With HSE06@PBE, we obtain for InB5N3Sb3 (space group C2, monoclinic) a calculated minimum direct energy gap of 1.028 eV.
Calculations on beta-cristobalite silica (space group Fd-3m, cubic) (-1.2% uniaxial strain along [111]) with HSE06@PBE yield a calculated minimum direct energy gap of 7.167 eV. Measurements on unstrained SiO2 (P42/mnm) find an optical gap of 8.75 eV (single crystal, 290 K, optical absorption threshold).
With PW91, we obtain for Mg2OsH6 (space group Fm-3m) (-1% biaxial strain in the (111) plane) a calculated minimum direct energy gap of 3.371 eV.
With HSE06@PBE, we obtain for zincblende aluminum phosphide (space group F-43m, cubic) a calculated minimum direct energy gap of 4.186 eV. Experimentally, it has a smallest direct gap of 3.6 eV (298 K).
Calculations on titanium dioxide-II (+1% uniaxial strain along [001]) with HSE06 hybrid DFT yield a calculated minimum direct energy gap of 4.255 eV. When unstrained TiO2 (anatase, I41/amd) is measured, the smallest direct gap is 3.5 eV.
Calculations on willemite-II silicon nitride with GGA-PBEsol yield a calculated minimum direct energy gap of 4.106 eV. As measured, Si3N4 (cubic spinel, Fd-3m) has a band gap of 4.8 eV (powder, soft X-ray absorption and emission spectroscopy).
Calculations on Ga2InN3 (space group P-3m1, trigonal) (+1% uniaxial strain along [11-20]) with SCAN yield a calculated minimum direct energy gap of 1.380 eV.
Calculations on ordered W0.75Mo0.25Se2 (space group Pmm2, orthorhombic) (-1.5% biaxial strain in the (010) plane) with HSEsol yield a calculated minimum direct energy gap of 1.511 eV.
Calculations on CuAu-ordered GaInP2 (space group P-4m2) with HSE03 yield a calculated minimum direct energy gap of 1.664 eV. When Ga0.5In0.5P (alloy, F-43m) is measured, the band gap is 1.9 eV (298 K, direct, disordered, lattice-matched to GaAs, spectroscopic ellipsometry).
Calculations on cubic hafnium oxide with HSE06@PBE yield a calculated minimum direct energy gap of 5.615 eV. When HfO2 (monoclinic, P21/c) is measured, the smallest direct gap is 5.61 eV (powder, 300 K, diffuse reflectance).
With vdW-DF-cx, we obtain for BeZn4S5 (space group I-4m2, tetragonal) (on the lattice of BeZn4Se5) a calculated minimum direct energy gap of 1.660 eV.
Calculations on SnSi5C6 (space group P31m, trigonal) with PBE0@PBE yield a calculated minimum direct energy gap of 3.946 eV.
With PBE+D3(BJ), we obtain for brucite (MgH2O2) (+2.25% shear strain between [0001] and [1-100]) a calculated minimum direct energy gap of 4.520 eV.
With r2SCAN+SOC, we obtain for ZrPtS4 (space group P2/m) a calculated minimum direct energy gap of 1.031 eV.
With HSE06 hybrid DFT, we obtain for TaVO5 (space group P2/m, monoclinic) a calculated minimum direct energy gap of 2.662 eV.
With HSE06 hybrid DFT, we obtain for half-Heusler HfNiSi (at 4 GPa) a calculated minimum direct energy gap of 1.602 eV.
Calculations on In6P3As2Sb (space group P3m1, trigonal) (-1% biaxial strain in the (0001) plane) with PBE0 yield a calculated minimum direct energy gap of 0.415 eV.
Calculations on rock-salt BaSe (space group Fm-3m) (at 0.5 GPa) with r2SCAN meta-GGA yield a calculated minimum direct energy gap of 2.539 eV. In the lab, BaSe (NaCl type, Fm-3m) at ambient pressure shows a smallest direct gap of 3.66 eV (single crystal, 2 K, direct gap at X point).
Calculations on Sr2HfSnO6 (space group P4/mmm) (started as P4/mmm) with HSE06@PBE yield a calculated minimum direct energy gap of 4.829 eV.
With r2SCAN meta-GGA, we obtain for cubic double perovskite ScPb2TaO6 a calculated minimum direct energy gap of 3.025 eV.
With PBEsol+D3, we obtain for α-lithium oxide a calculated minimum direct energy gap of 5.057 eV.
With DFT-LDA, we obtain for Pb3HfTi2O9 (space group Pm, monoclinic) a calculated minimum direct energy gap of 2.192 eV.
With PBE0@PBE, we obtain for Zn4SnSiO8 (space group I-4) (on the lattice of Zn4GeSiO8) a calculated minimum direct energy gap of 4.615 eV.
With r2SCAN+rVV10, we obtain for ordered MoS1.5Se0.5 (space group P3m1, trigonal) a calculated minimum direct energy gap of 1.334 eV.
Calculations on SrHF (strontium hydride fluoride) (space group F-43m, cubic) (+0.75% biaxial strain in the (001) plane) with GW (G0W0@PBE) yield a calculated minimum direct energy gap of 7.591 eV.
Calculations on HfSSe (space group C2/m, monoclinic) (+2.4% shear strain between [010] and [100]) with PBE+D3(BJ) yield a calculated minimum direct energy gap of 0.385 eV.
With GLLB-SC, we obtain for ordered In0.5Ga0.5N (space group R3m, rhombohedral) (+2.25% biaxial strain in the (0001) plane) a calculated minimum direct energy gap of 0.807 eV. Experimentally, In0.5Ga0.5N (alloy, wurtzite, P63mc) has a band gap of 1.75 eV (film, 295 K, optical absorption).
Calculations on a sheet of MoSSe (+1.5% biaxial strain in its plane) with r2SCAN meta-GGA yield a calculated minimum direct energy gap of 1.475 eV.
With B3LYP, we obtain for CuAu-ordered GaSb0.5As0.5 (+1.5% biaxial strain in the (100) plane) (remark: doubtful: the run may have ended in a false, metastable or unconverged electronic or spin state) a calculated minimum direct energy gap of 0.285 eV. When unstrained GaSb0.5As0.5 (alloy, F-43m) is measured, the band gap is 0.81 eV.
With DFT-LDA, we obtain for HfSnO4 (space group R-3m, rhombohedral) (at 5 GPa) a calculated minimum direct energy gap of 2.673 eV.
With RPBE, we obtain for MgO (magnesium oxide) (-2.4% biaxial strain in the (111) plane) a calculated minimum direct energy gap of 4.411 eV. Experiment gives unstrained MgO (rock salt, Fm-3m) a band gap of 7.83 eV.
Calculations on SnSSe (space group C2/m, monoclinic) (-2% uniaxial strain along [010]) with GW (G0W0@PBEsol) yield a calculated minimum direct energy gap of 1.598 eV.